{"formula": "Ca3VO4", "sg": "Pm-3m", "xc": "revPBE", "volume [Å³/atom]": 13}
{"formula": "iron oxyfluoride", "sg": "#31", "xc": "DFT-r2SCAN", "lattice constant a [Å]": 3.014, "lattice constant b [Å]": 4.629, "lattice constant c [Å]": 4.672, "density [g/cm³]": 4.629, "mean distance to the nearest neighbour [Å]": 1.935, "shortest distance from O to its first shell of neighbours [Å]": 1.852, "measured": "FeOF (rutile, P42/mnm): density 4.56 g/cm³ (X-ray density, X-ray cell)"}
{"formula": "alpha-SnO", "sg": "P4/nmm", "case": "+0.8% uniaxial strain along [001]", "xc": "DFT (LDA)", "volume [Å³/atom]": 16, "measured": "unstrained SnO (P4/nmm): volume 17.46 Å³/atom (diffraction)"}
{"formula": "InBAs2", "sg": "P-4m2", "case": "+4.5% biaxial strain in the (001) plane, other dimensions held", "xc": "DFT-r2SCAN", "lowest optical phonon at the zone centre (negative if imaginary) [cm⁻¹]": 90.46}